DFT results

Compound	Symmetry	System	observed	Functional	Result
Fe3Co	Cmmm	-	-	DFT-PBEsol	unit-cell edge length a 2.785 Å; unit cell dimension b 3.963 Å; lattice parameter c 7.931 Å; density ρ 8.594 g/cm3; ⟨d$_{NN}$⟩ 2.415 Å; shortest center-to-vertex distance in the Fe coordination polyhedron 2.413 Å
Na$_4$TeO$_5$	P$\bar{1}$	-	a = 5.563, b = 5.714, c = 8.462 Å (on the paper's own axes)	DFT-PBEsol	unit-cell edge length a 5.706 Å; unit cell dimension b 5.739 Å; lattice parameter c 8.534 Å; density ρ 4.029 g/cm3; ⟨d$_{NN}$⟩ 2.094 Å
BiSbS$_3$	C2	+1% (001) biaxial strain	-	DFT-PBEsol	unit-cell edge length a 10.01 Å; unit cell dimension b 7.519 Å; lattice parameter c 6.885 Å; density ρ 5.722 g/cm3; ⟨d$_{NN}$⟩ 2.561 Å; shortest center-to-vertex distance in the Bi coordination polyhedron 2.627 Å
monoclinic hafnium(IV) oxide	-	under 6 GPa	HfO2 (P21/c): a = 5.117, b = 5.175, c = 5.291 Å (on the paper's own axes); HfO2 (monoclinic, baddeleyite type, P21/c) at ambient pressure: density 10.108 g/cm³ (298 K, X-ray density)	DFT-PBEsol	unit-cell edge length a 5.003 Å; unit cell dimension b 5.153 Å; lattice parameter c 5.138 Å; density ρ 10.68 g/cm3; ⟨d$_{NN}$⟩ 2.049 Å; shortest center-to-vertex distance in the O coordination polyhedron 2.020 Å
PbGe$_4$S$_5$	I4/mmm	-	-	DFT-PBEsol	unit-cell edge length a 3.885 Å; lattice parameter c 27.51 Å; density ρ 5.262 g/cm3; ⟨d$_{NN}$⟩ 2.559 Å
delta-niobium(III) nitride	-	-	a = 4.377 Å (B1), density 8.43 g/cm³ (B1 (NaCl))	DFT-PBE	unit-cell edge length a 4.424 Å; density ρ 8.199 g/cm3; ⟨d$_{NN}$⟩ 2.212 Å
Ti4Al2CN	P-3m1	-	Ti2AlC0.5N0.5 (alloy, 211 MAX phase, P63/mmc): density 4.2 g/cm³	DFT-PBEsol	unit-cell edge length a 3.005 Å; lattice parameter c 13.55 Å; density ρ 4.251 g/cm3; ⟨d$_{NN}$⟩ 2.264 Å
PtFe$_2$Mn	Pmm2	-	-	DFT-PBE	unit-cell edge length a 3.100 Å; unit cell dimension b 4.158 Å; lattice parameter c 8.336 Å; density ρ 11.18 g/cm3; ⟨d$_{NN}$⟩ 2.565 Å; shortest center-to-vertex distance in the Fe coordination polyhedron 2.516 Å